Simulation summary

1. Rh2RuTi3 (space group P4/mmm): HSEsol density of states N(E) averaged over approximately EF ± 0.4 eV 0.721 states/eV per atom
2. VAlFe2 (space group Cmmm): PBEsol maximum zone-centre vibrational frequency of the computational cell 418.0 cm⁻¹
3. Cs3Au2Br (space group Immm): HSE06 calculated lowest direct band-gap energy E_dir 3.268 eV
4. AlSc3Si2 (space group Immm): r2SCAN+rVV10 heat of formation -0.76 eV atom⁻¹
5. Pt8MoCr (space group P4/m): PET-OMat-S (machine-learned potential) atomic volume 15.2 A^3/atom
6. MoTiN (space group Imma): HSEsol atomic volume 11.5 A^3/atom
7. ordered Ge0.5Si0.5O2 (space group Cmmm): PET-OMAD-S (machine-learned potential) (remark: without LO-TO splitting) top zone-centre optical mode 862 cm⁻¹
8. Fe3Ga (space group Immm), +2% uniaxial strain along [010], other dimensions held: r²SCAN density of states N(E) averaged over approximately EF ± 0.2 eV 0.487 states/eV per atom, ⟨vF⟩ 4.680 10⁵ m/s, spin polarization near EF -35.58 %, maximum spin magnetic moment on a single atom 2.751 Bohr magnetons, strain energy 4.532 meV per atom, longitudinal stress in uniaxial tension (+) or compression (−) 5.725 GPa [experiment: unstrained Fe3Ga (Fm-3m): ordered moment 2.5 μB (for Fe)]